compound & symmetry & expt. & method & bulk modulus [GPa] \\
\hline
Er2 Ge3 Zn1 & Pnma & - & DFT-r2SCAN & 83 \\
Mn3WO6 & R-3 & - & r2SCAN+U & 138 \\
Ba1 Hg2 Tl2 & P42/mnm & - & r2SCAN+rVV10 & 38 \\
Mn2 O4 Zn1 & I41/amd & bulk modulus 197 GPa (powder, high-pressure X-ray diffraction) & r2SCAN+U & 157 \\
YVNi2Sn2 & R3m & - & DFT-r2SCAN & 107 \\
Ga1 Mn1 V6 & P4/mmm & - & DFT-r2SCAN & 140 \\
Ba2 Cd1 S3 & Pnma & - & r2SCAN+rVV10 & 47 \\
Mg4 O5 V1 & R-3m & - & r2SCAN+U & 170 \\
Cu16 Mg6 Si7 & Fm-3m & - & DFT-r2SCAN & 123 \\
Th2S3-type Ti2O3 & - & bulk modulus 258.3 GPa (powder, synchrotron X-ray diffraction under pressure) & DFT-r2SCAN & 259 \\
Sr2TaNb4O9 & P4/mmm & - & r2SCAN+rVV10 & 204 \\
Lu3 Pt4 & R-3 & - & DFT-r2SCAN & 135 \\
Ba2 Cr1 O6 Ta1 & P63/mmc & - & r2SCAN+U & 153 \\
BaGa4O7 & Pnma & - & DFT-r2SCAN & 45 \\
Co1 Cs2 O4 Si1 & Cmc21 & - & r2SCAN+U & 39 \\
RbLiMoO4 & Cc & - & r2SCAN+rVV10 & 26 \\